GeNiPt2 (I4/mcm) / r²SCAN / width of the hyperbolic energy window: 0.00 eV / C*: 6 / CIE L*: 85 / redness (a*): -3 / CIELAB b*: 5 / plasma energy (minimum over polarisation directions): 1.50 eV
Rb2LiCoF6 (P-3m1), temperature: 300 / Boltzmann equation in r2SCAN+U / Tr(κ_ph)/3 at 300 K from the phonon Boltzmann equation at the r2SCAN+U level: 1.60 W/(m·K) / minimum over directions of the lattice thermal conductivity κ_l at 300 K from Boltzmann transport using r2SCAN with a Hubbard U correction: 1.19 W/(m·K) / lattice thermal conductivity anisotropy κ_max/κ_min at 300 K (r2SCAN+U, BTE): 2.05
Al2LiPt (Fm-3m) / isotropic Eliashberg theory in PBEsol / superconducting critical temperature T_c from the isotropic Eliashberg equations: 0.0 K
BaN8OSi6 (Imm2) / r²SCAN / net magnetization: 0.00 μB/atom
MoRe (Pm-3m) / anisotropic Eliashberg theory in PBEsol / critical temperature within the anisotropic Migdal–Eliashberg formalism: 18.7 K; vs experimental value: MoRe (D8b, P42/mnm): superconducting temperature 7.8 K
CdCu2Y2 (P4/mbm) / r²SCAN / maximum local moment m_max: 0.04 Bohr magnetons / volume magnetization μ_0M: 0.04 T / abs(P(E_F)): 6 % / energy by which FM order is favored over the best competing order: 1 meV per magnetic atom
Hg6Nb6O19Se2 (I41/amd) / r²SCAN / crystallographic density D_x: 8.03 g/cc / cohesive energy: 5.03 eV/atom
Pt3Sn2Te2 (P-3m1) / r2SCAN+rVV10 / width of the hyperbolic energy window: 0.00 eV / C*: 3 / CIE L*: 77 / redness (a*): 3 / CIELAB b*: 1 / plasma energy (minimum over polarisation directions): 3.46 eV
BaNi2Ge (Cmcm) / r²SCAN / net magnetization: 0.00 μB/atom
HgO4PZn (P-1) / HSE06, on the structure from r2SCAN, of the electrons alone, at long wavelengths / HSE06-calculated refractive-index anisotropy Δn: 0.273 / HSE06 refractive index: 1.721
BiCs2O4Rb (Pmmn) / r2SCAN+rVV10 / average volume per atom: 25.2 A^3/atom
LuRh2Sn (Fm-3m) / r²SCAN / crystallographic density D_x: 11.91 g/cc / E_compound − E_competing phases: 14 meV/atom / cohesive energy: 5.49 eV/atom / DOS at the Fermi level: 0.50 per eV per atom
AgPd2Sr2 (Immm) / time-dependent LDA / main peak position of the TDDFT energy-loss function: 30.6 eV
Sr4Al6O12Te (I-43m) / r²SCAN / net magnetization: 0.00 μB/atom
BaBiLi (P63/mmc) / r2SCAN+rVV10 / conduction-band density of states effective mass: 1.10 m₀ / effective electron mass m_n* in the direction of lowest mass: 0.30 m₀ / heaviest principal electron mass: 0.83 m₀ / vertical energy gap from the conduction band edge to the next band up: 0.50 eV / hole density-of-states effective mass: 0.48 m₀ / hole effective mass in the lightest direction: 0.24 m₀
CeRuGa2 (Cmcm) / GGA-PBE / net magnetization: 0.00 μB/atom
KCu2NbS4 (P2) / r2SCAN+rVV10 / net magnetization: 0.00 μB/atom
BiCl3 (P63/m) / r²SCAN / theoretical band gap: 3.44 eV
BTeO3F (R3) / r2SCAN+rVV10 / formation energy from the elements: -1.94 eV/atom
HoIO4 (Pca21) / DD-r2SCANH (remark: 4f levels left out) / theoretical band gap: 4.78 eV
LaO6TeTl (P312) / r²SCAN / formation energy from the elements: -1.82 eV/atom
oxygen difluoride (Pnma) / HSE / theoretical smallest valence-to-conduction band separation at the same k-point: 5.53 eV
AuCrSSe (R3m) / r²SCAN / net magnetization: 0.00 μB/atom
Ga2InSSe2 (P1) / evGW0 / theoretical band gap: 1.96 eV
N2SrTh (R-3m) / r2SCAN+rVV10 (remark: without LO-TO splitting) / highest phonon wavenumber at q = 0 (without LO–TO splitting): 503 cm-1
Sc3SnC (Pm-3m) / isotropic Eliashberg theory in PBEsol / superconducting critical temperature T_c from the isotropic Eliashberg equations: 0.0 K
CoSi2Th (Cmcm) / r²SCAN / average volume per atom: 17.2 A^3/atom
AgBa (Pnma) / r²SCAN / crystallographic density D_x: 5.63 g/cc / E_compound − E_competing phases: -21 meV/atom / cohesive energy: 2.72 eV/atom / DOS at the Fermi level: 0.66 per eV per atom; vs experimental value: density 5.68 g/cm³ (FeB type, X-ray diffraction)
silver hexafluorotantalate (R-3) / r²SCAN / average volume per atom: 16.2 A^3/atom; vs experimental value: AgTaF6 (P42/mcm): volume 14.98 Å³/atom (diffraction)
Rh2O3(II)-type gallium(III) oxide / r²SCAN / average volume per atom: 9.4 A^3/atom; vs experimental value: Ga2O3 (C2/m): volume 10.44 Å³/atom (273 K, diffraction)
Al2Be3F14Na2 (P1) / r2SCAN+rVV10 / average volume per atom: 12.7 A^3/atom
PtSiZn (Pnma) / r²SCAN / crystallographic density D_x: 10.54 g/cc / E_compound − E_competing phases: 87 meV/atom / cohesive energy: 4.38 eV/atom / DOS at the Fermi level: 0.31 per eV per atom